Computed values

According to r²SCAN, B1 Bi2 O5 (space group Cmc2₁) has a shear modulus of 45 GPa and a Young's modulus of 114 GPa.
According to HSE, Al1 As2 In1 (space group R3m) has a lattice thermal conductivity in its best direction at 300 K by the Boltzmann equation in HSE06 of 28.73 W/(m K).
At the Ziman's formula (on r²SCAN's electron-phonon coupling, with PBEsol's spin-orbit correction) level, Ta3Cu (space group P4/mmm) (spin-orbit: if heavy) shows a rise of the phonon-limited resistivity with temperature at 300 K in r2SCAN, with any correction for spin-orbit coupling of 0.349 % per K.
According to HSE, Gd1 In1 Se2 (space group R3̄m) has a calculated least direct gap of 1.29 eV and a calculated band gap with spin-orbit coupling of 1.26 eV.
At the Meep, on r²SCAN with the gap of HSE06 level, cubic perovskite KPaO₃ shows an efficiency of a flat lens's zone at 365 nm of 53.3 %.
At the r²SCAN level, Cd3 Mg2 Se5 (space group I4̄m2) (remark: without LO-TO splitting) shows a highest zone-center phonon frequency of 316 cm⁻¹.
According to HSE, In1 Mg2 O6 Sb1 (space group R3) has a calculated least direct gap of 4.57 eV, a density of 5.63 g/cm³ and an energy above competing phases of 7 meV/atom. Experimentally, In1 Mg2 O6 Sb1 (rhombohedral Mg3TeO6 type, R-3) has a density of 5.43 g/cm³ (X-ray density).
According to r²SCAN, Ge1 Ru2 (space group Pnma) has a formation energy of -0.08 eV per atom.
According to Meep, on r²SCAN, Be2 Ho1 Ni3 (space group P6/mmm) has a wire-grid extinction ratio at 248 nm of 20.4 dB and a wire-grid transmittance at 248 nm of 45 %.
At the r²SCAN level, Co1 Fe4 Si1 (space group P4/mmm) shows a calculated band gap of 0.00 eV.
According to Boltzmann equation in the hybrid HSE06, Cu2 Hg1 In2 S5 (space group Cm) has a share of the lattice thermal conductivity that is tunnelling between modes in HSE06 at 300 K of 6.06 %, a ratio of the best direction's lattice thermal conductivity to the worst's at 300 K by the Boltzmann equation in HSE06 of 1.48, a lattice thermal conductivity in its worst direction at 300 K by the Boltzmann equation in HSE06 of 1.58 W/(m K), a mean width of the phonons, as a share of their frequency, in HSE06 at 300 K of 3.6 % and a mean lattice thermal conductivity at 300 K by the Boltzmann equation in HSE06 of 1.87 W/(m K).
According to AMSET without the carriers' screening of phonons (r²SCAN's bands fitted to HSE06's, with spin-orbit coupling), Cu2WO4 (space group P-1) has a mobility with 10¹⁹ electrons per cm³ at 900 K by AMSET of 0.0 cm²/(V s).
At the rev-vdW-DF2 level, Au1 Y2 (space group Pnma) shows a volume of 25.8 Å³ per atom. Experimentally, Au1 Y2 (Pnma) has a volume of 26.05 Å³/atom (293 K, diffraction).
According to HSE, Cd2 O4 Si1 (space group Pnma) has a formation energy of -1.92 eV per atom.
At the r²SCAN level, Ge3 Si2 Y3 (space group Fdd2) shows a net magnetic moment of 0.00 μB per atom.
At the r²SCAN level, MgVO3 (space group Cmcm) (remark: without LO-TO splitting) shows a highest zone-center phonon frequency of 993 cm⁻¹.